{"compound": "tetragonal rutile tin(IV) oxide", "system": "+3% biaxial strain parallel to (100)", "lab value": "unstrained SnO2 (P42/mnm): electron mass = 0.3 m_e (density-of-states)", "method": "AM05", "electron band mass [m₀]": 0.16}
{"compound": "tetragonal intermetallic Mg2Hf2Ti", "space_group": "I4/mmm", "method": "PET-OMat-S (machine-learned potential)", "formation enthalpy [eV atom⁻¹]": 0.01}
{"compound": "scheelite-type lutetium vanadate", "system": "[110] axis strained uniaxially by +1%", "lab value": "unstrained LuVO4 (I41/amd): volume = 12.80 Å³/atom (298 K, diffraction)", "method": "PBEsol", "atomic volume [Å3/atom]": 11.2}
{"compound": "LaEuMn2O6", "space_group": "P4/mmm", "method": "HSE06", "theoretical E_gap [eV]": 0.00}